| crystal | symmetry | case | functional | result | lab value |
|---|---|---|---|---|---|
| BaSi2O2N2 | Pbcn | - | r2SCAN+rVV10 | net spin moment 0.0 μB/atom | - |
| intermetallic MgZrFeSn | F-43m | - | DFT-r2SCAN | volumetric mass density 6.86 g/cm3; decomposition energy (negative if stable) 325 meV atom⁻¹; crystal binding energy relative to isolated atoms 3.85 eV atom⁻¹; N(EF) 0.21 per eV per atom | - |
| FeCoNiSi (iron cobalt nickel silicide) | F-43m | - | DFT-r2SCAN | V/N 11 Å³/atom | - |
| Na4MoO5 | C2/m | - | r2SCAN+rVV10 | volumetric mass density 3.27 g/cm3; crystal binding energy relative to isolated atoms 4.52 eV atom⁻¹ | - |
| SnAs2O7 | C2 | - | r2SCANh | formation enthalpy -1.4 eV atom⁻¹ | - |
| EuSO4 (europium(II) sulfate) | I41/a | - | r2SCAN+U, with Eu²⁺ and U = 5 eV | lowest empty 4f level in r2SCAN+U 13.1 eV; energy position of the topmost occupied 4f state from r²SCAN+U 2.2 eV | - |
| Li4FeO5 | P-1 | - | r2SCAN+U | V/N 8 Å³/atom | - |
| ZrVF6 | R-3 | bands: r2scan | constrained RPA (on r2SCAN's bands without spin) | cRPA Hubbard U for the frontier d bands 5.0 eV; JH (cRPA, frontier d bands) 0.47 eV; cRPA U/W ratio of the frontier d bands 11.95; ratio of the intersite electron-transfer energy cost to the hopping-induced orbital broadening 13.25 | - |
| Na2CuFe3O8 (sodium copper iron oxide) | C2/m | - | DFT-r2SCAN | volumetric mass density 4.22 g/cm3 | - |
| K2P4S11 | C2 | - | DD-r2SCANH | Eg^dir − Eg (DD-r2SCANH) 0.09 eV | - |
| ScFeCo5P4 (scandium iron cobalt phosphide) | Amm2 | - | DFT-r2SCAN | modulus of elasticity in shear 115.5 GPa; tensile modulus 294 GPa | - |
| Sr(OH)Cl | P63mc | - | r2SCAN+rVV10 | formation enthalpy -2.4 eV atom⁻¹ | - |
| CrUO6 (chromium uranium oxide) | C2/c | - | r2SCAN+U | volumetric mass density 4.55 g/cm3; decomposition energy (negative if stable) -12 meV atom⁻¹ | - |
| Li5Cr3O8 (lithium chromium oxide) | F222 | - | DFT-r2SCAN | energy change from FM to the most stable non-FM ordering 21 meV per magnetic atom | - |
| Li3SbSI4 | P21 | - | DFT-HSE06 | calculated Eg^dir 2.90 eV | - |
| LiTlO2 (lithium thallium oxide) | I-42d | - | DFT-r2SCAN | volumetric mass density 7.39 g/cm3; crystal binding energy relative to isolated atoms 3.57 eV atom⁻¹ | - |
| SrLa2Nb2O9 (strontium lanthanum niobium oxide) | R32 | - | DFT-r2SCAN | formation enthalpy -3.3 eV atom⁻¹ | - |
| BaCd(CO3)2 | R-3 | - | r2SCANh | net spin moment 0.0 μB/atom | - |
| AgIrF7 (silver iridium fluoride) | Imma | - | DFT-PBE | V/N 20 Å³/atom | AgIrF7 (Pnma): volume 15.35 Å³/atom (diffraction) |
| LaRh5As3 (lanthanum rhodium arsenide) | Cmcm | - | DFT-r2SCAN | formation enthalpy -0.7 eV atom⁻¹ | - |
| Co3SnN | Pm-3m | - | DFT-r2SCAN | formation enthalpy 0.1 eV atom⁻¹ | - |
| CsBa2GdSe4 (cesium barium gadolinium selenide) | Cmcm | - | r2SCAN+rVV10 | volumetric mass density 5.09 g/cm3; decomposition energy (negative if stable) 136 meV atom⁻¹; crystal binding energy relative to isolated atoms 4.61 eV atom⁻¹ | - |
| Sb4H3Cl9 | Pm | - | r2SCAN+D4 | εs 12 | - |
| LaPaN2Te | I4mm | - | DFT-PBE | net spin moment 0.0 μB/atom | - |
| Li4AlSbO6 | C2 | - | r2SCAN+U | V/N 9 Å³/atom | - |
| ZrCuSiAs-type LaZnAsO | - | - | DFT-r2SCAN | volumetric mass density 6.43 g/cm3; decomposition energy (negative if stable) -132 meV atom⁻¹; crystal binding energy relative to isolated atoms 4.86 eV atom⁻¹ | - |
| KTl2AuO2 | Pnnm | - | rev-vdW-DF2 | volumetric mass density 8.05 g/cm3; decomposition energy (negative if stable) 68 meV atom⁻¹ | - |
| intermetallic ScMgPdCu | P4/nmm | - | DFT-PBEsol | V/N 16 Å³/atom | - |
| Ra2ZnSb2 (radium zinc antimonide) | Ibam | - | DFT-HSE06 | calculated Eg^dir 1.10 eV | - |
| HfTiO4 (hafnium titanate) | Cmmm | - | DFT-r2SCAN | V/N 11 Å³/atom | - |
| Li2Ni3CuGe2 (lithium nickel copper germanide) | R3m | - | DFT-r2SCAN | modulus of elasticity in shear 63 GPa; tensile modulus 164 GPa | - |
| TiMnPd2Sb2 (titanium manganese palladium antimonide) | I-42d | - | DFT-PBE | volumetric mass density 7.66 g/cm3; crystal binding energy relative to isolated atoms 4.09 eV atom⁻¹ | - |